Calculations on K2CO3 in P-62m with DFT (r2SCAN) yield a calculated E_g (direct) of 3.96 eV.
With hybrid DFT (HSE06), we obtain for IrAsI in P3̄m1 a calculated E_g (direct) of 1.82 eV.
With hybrid DFT (HSE06), we obtain for Li2PdO2 in P-4m2 a calculated E_g (direct) of 1.75 eV.
With hybrid DFT (HSE06), we obtain for LaLuS₃ in Pnma a calculated E_g (direct) of 1.34 eV.
Calculations on ilmenite-type TiSnO₃ with hybrid DFT (HSE06) yield a calculated E_g (direct) of 2.35 eV.
With r2SCAN+U, we obtain for BaLaCoPdO₆ in R3̄ a calculated E_g (direct) of 1.07 eV.
Calculations on ordered Rb₀.₆Na₀.₄LuO₂ in P1̄ with hybrid DFT (HSE06) yield a calculated E_g (direct) of 4.83 eV.
Experimentally, CsTaN2 (Fd-3m) has a band gap of 2.2 eV (powder, diffuse reflectance). Calculations on CsTaN₂ in I4̄2d with r2SCANh yield a calculated E_g (direct) of 3.27 eV, a calculated energy gap including spin-orbit interaction of 3.15 eV, a crystallographic density D_x of 6.70 g cm⁻³ and an E_hull (compound itself excluded from the hull) of -248 meV/atom.
With HSEsol, we obtain for Cs₂AgSb in Cmcm a calculated E_g (direct) of 1.40 eV and a crystallographic density D_x of 4.85 g cm⁻³.
With hybrid DFT (HSE06), we obtain for SrZn₂SbAs in P3m1 a calculated E_g (direct) of 0.14 eV.
Calculations on HoScO₂Br₂ in Pmma with r2SCAN+rVV10 (remark: 4f levels left out) yield a calculated E_g (direct) of 4.21 eV.
With hybrid DFT (HSE06), we obtain for CsBeSbSe₃ in Cmc2₁ a calculated E_g (direct) of 1.38 eV.
Experimentally, CuAlSiSe4 (tetragonal) has a density of 4.23 g/cm³. Calculations on CuAlSiSe₄ in I4̄ with hybrid DFT (HSE06) yield a calculated E_g (direct) of 3.02 eV, a crystallographic density D_x of 4.50 g cm⁻³ and an E_hull (compound itself excluded from the hull) of 25 meV/atom.
Calculations on α-BeH₂ in Ibam with DFT (r2SCAN) yield a calculated E_g (direct) of 6.00 eV.
With hybrid DFT (HSE06), we obtain for KPaO3 in Fd-3m a calculated E_g (direct) of 4.26 eV.
With hybrid DFT (HSE06), we obtain for LiBaNbO₄ in P4/nmm a calculated E_g (direct) of 3.21 eV.
Experimentally, Tl2HgSnSe4 (I-42m) has a band gap of 1.26 eV. With r2SCAN+rVV10, we obtain for Tl₂HgSnSe₄ in I4̄2m a calculated E_g (direct) of 0.95 eV.
Calculations on SnBrCl in P63mc with hybrid DFT (HSE06) yield a calculated E_g (direct) of 3.81 eV and a calculated energy gap including spin-orbit interaction of 3.43 eV.
Calculations on CdAs2P2 in P21/c with hybrid DFT (HSE06) yield a calculated E_g (direct) of 0.72 eV.
Calculations on Fe₂BrF₅ in Amm2 with r2SCAN+U yield a calculated E_g (direct) of 2.01 eV.
With r2SCAN+U, we obtain for Na₂FeO₄ in Fd3̄m a calculated E_g (direct) of 1.58 eV.
Calculations on K₂CaMgBi₂ in Pmc2₁ with r2SCAN+rVV10 yield a calculated E_g (direct) of 0.62 eV.
Experimentally, SrRu2O6 (P-31m) has a band gap of 0.4 eV (single crystal, 10 K, Ru L3 RIXS). With DFT-PBE, we obtain for SrRu₂O₆ in P3̄1m a calculated E_g (direct) of 0.47 eV.
With r2SCAN+rVV10, we obtain for VReCl₆ in R3 a calculated E_g (direct) of 0.95 eV.